Computed values

AK13 run on K2UO4 in I4/mmm, +2% biaxial strain in the (100) plane finished: average ε_∞ = 3.463, isotropically averaged refractive index n(λ → ∞) = 1.861
DFT (PBEsol) run on Mg2PbZnS4 in P3m1 finished: average ε_∞ = 5.723, isotropically averaged refractive index n(λ → ∞) = 2.392
DFT (PBEsol) run on Mg2SnZnO4 in P2/m (remark: doubtful) finished: average ε_∞ = 6.245, isotropically averaged refractive index n(λ → ∞) = 2.499
PBEsol+D3(BJ) run on rock-salt KBr in Fm-3m, +1.5% uniaxial strain along [111] finished: average ε_∞ = 2.607, isotropically averaged refractive index n(λ → ∞) = 1.615, birefringence (n_e − n_o) = 0.002; vs experiment: unstrained KBr (Fm-3m): refractive index = 1.56 (at 587.6 nm, 295 K); unstrained KBr (NaCl type, Fm-3m): electronic permittivity = 2.33